Computed values

hcp iridium (space group P6_3/mmc, No. 194) by PET-OMat-S (machine-learned potential) => volume 14.6 Å^3/atom [experiment: Ir (Fm-3m): volume 14.15 Å³/atom (diffraction)]